MACE-MPA-0 (machine-learned potential) run on Hf2TeSe [Pmc2_1] (remark: doubtful: it relaxed to a cell whose proportions differ from the given one's by over 8%) finished: compression modulus = 92 GPa
r2SCAN run on MgTiO3 (magnesium titanium oxide) [Cmcm] finished: volume per atom = 10 Å^3/atom [observed: MgTiO3 (R-3): volume = 10.25 Å³/atom (diffraction)]